Nb2SB (P63/mmc): theory against experiment

### Lattice constant a
| source | value | notes |
|---|---|---|
| expt. | 3.335 Å | 293 K, powder XRD |
| PBEsol | 3.329 Å | calculated |

### Lattice constant c
| source | value | notes |
|---|---|---|
| expt. | 11.55 Å | 293 K, powder XRD |
| PBEsol | 11.49 Å | calculated |